Crystal & Space group & System & Functional & Remark & Result & measured \\
\hline
SrAl2H2 & P-3m1 & on the lattice of SrGa2H2 & HSEsol & - & calculated band gap Eg 0.00 eV & - \\
RbH2I & Pmmn & - & PBEsol & without LO-TO splitting & ω_max(Γ) 4169 cm-1 & - \\
Sn4SSeTe2 & R-3m & 3 GPa & LDA & without LO-TO splitting & ω_max(Γ) 206 cm-1 & - \\
GaBNAs & P-6m2 & ε_biax = -3% in the (0001) plane, all other strains zero & LC-ωPBE & - & calculated direct band gap 4.215 eV & - \\
alpha-calcium & - & - & PBEsol & - & ρ(300 K) 10.4 μΩ cm & resistivity = 3.6 μΩ cm (298 K, conductivity) \\
V4WRu & Cmmm & - & LDA & - & density of states within about 0.2 eV of the Fermi energy 0.515 states/eV per atom & - \\
Sc2CH2 & P-3m1 & +1% equibiaxial strain in (0001) & HSE06 & without LO-TO splitting & ω_max(Γ) 1177 cm-1 & - \\
CoPt & Pmma & - & r2SCAN+rVV10 & not the ground state & atomic volume 13.3 Å3/atom & CoPt (P4/mmm): volume = 13.34 Å³/atom (diffraction) \\
HfMo3Ga2C2 & P3m1 & - & HSE06 & - & density of states within about 0.2 eV of the Fermi energy 0.330 states/eV per atom & - \\
ZrNiSi & P63mc & - & LDA & - & atomic volume 14.6 Å3/atom & - \\
TaMo4W & Amm2 & - & r²SCAN & - & volumetric mass density 12.94 g/cm3; nearest-neighbor distance averaged over all atoms 2.728 angstrom; unit-cell parameter a 3.174 angstrom; unit-cell edge length b 4.496 angstrom; c-axis length 13.46 angstrom; mean interatomic distance between tantalum and its 8 nearest neighbouring atoms 2.764 angstrom & - \\
germanium disulfide (GeS2) & Fdd2 & +0.8% uniaxial strain parallel to [010] & PBEsol & - & atomic volume 27.7 Å3/atom & unstrained GeS2 (Fdd2): volume = 24.82 Å³/atom (diffraction) \\